Within HSE06, ordered HgS₀.₂₅Se₀.₇₅ (Cm, #8) is found to have a volume per atom of 28.6 Å3/atom.

Measurements on SiC (R3m) find a volume of 10.36 Å³/atom (diffraction). Within LDA, SiC (silicon carbide) (Pnnm, #58) is found to have a volume per atom of 10.7 Å3/atom.

NaCdP (F-43m) was studied in r2SCAN, where its effective mass of electrons equals 0.05 m_0.

AlAs₃BiGa₃ (R3m, #160) was studied in PET-MAD-S 1.6 (machine-learned potential) (remark: without LO-TO splitting), where its ω_max(Γ) equals 332 cm^-1.

HgILaO₆ (P312, #149) was studied in r2SCAN+D3(BJ), where its effective mass of electrons equals 0.53 m_0.

Within r2SCAN, CdSnPAs (I212121) (+1% biaxial strain in the (100) plane) is found to have a volume per atom of 27.1 Å3/atom.

ordered Ga₀.₂₅Al₀.₇₅N (P-4m2, #115) (biaxially strained by -2.4% in the (001) plane) was studied in rSCAN, where its volume per atom equals 10.4 Å3/atom.

Within MACE-MPA-0 (machine-learned potential), Hf4TaW3Si4 (I-42m) (-0.75% biaxial strain in the (001) plane) is found to have a lowest optical phonon frequency at Γ (imaginary shown as negative) of -64.09 cm^-1.

TaW4 (R-3m) (+1% biaxial strain in the (11-20) plane) was studied in HSE06, where its near-Fermi-level density of states (DOS, window half-width ≈ 0.2 eV) equals 0.314 states/eV per atom, its strain energy E_s equals 4.462 meV/atom and its mean in-plane stress σ_∥ (positive = tensile) equals 4.614 GPa.

Pd₃SrZn₂ (P6/mmm, #191) was studied in PBEsol, where its compression modulus equals 108 GPa.

Ba2MgSe3 (Immm) was studied in PET-MAD-S 1.6 (machine-learned potential), where its lowest optical phonon frequency at Γ (imaginary shown as negative) equals -127.8 cm^-1.

Within MACE-MPA-0+D3(BJ) (machine-learned potential), CaBiAsO6 (P312) (+0.5% biaxial strain in the (11-20) plane) is found to have a strain energy E_s of 0.342 meV/atom and a mean in-plane stress σ_∥ (positive = tensile) of 0.820 GPa.

Within r2SCAN, Hf₂NbO₈Sn (Cmm2, #35) is found to have a near-Fermi-level density of states (DOS, window half-width ≈ 0.4 eV) of 0.246 states/eV per atom.

As measured, CuGaI4 (I-4) at ambient pressure has a volume of 35.91 Å³/atom (diffraction). CuGaI4 (I-4) (at 0.5 GPa) was studied in PBEsol+D3(BJ), where its volume per atom equals 31.4 Å3/atom.

Experiment gives Pb3O4 (P42/mbc) a band gap of 2.1 eV (n-type). Within r2SCANh, Pb3O4 (Pbam) (+3% uniaxial strain along [010]) is found to have a theoretical band gap of 1.88 eV.

In2AlBAs4 (Amm2) was studied in mBEEF, where its volume per atom equals 22.9 Å3/atom.